Calculated properties

crystal; symmetry; theory; remark; result; experiment
CsCl-type SiCo; -; DFT (LDA); doubtful; mean Fermi velocity 2.460 10⁵ m/s; -
FeSbI; Pmn2₁, No. 31; PBEsol+U; without LO-TO splitting; highest zone-center phonon 266 cm⁻¹; -
ZnTe; P6₃mc, No. 186; DFT-PBEsol; without LO-TO splitting; highest zone-center phonon 196 cm⁻¹; ZnTe (F-43m): highest zone-centre phonon 176.8 cm⁻¹ (inelastic neutron scattering at room temperature)
CuMn₂SbSe₄; Cm, No. 8; MACE-MPA-0+D3(BJ) (machine-learned potential); -; formation energy -0.28 eV per atom; -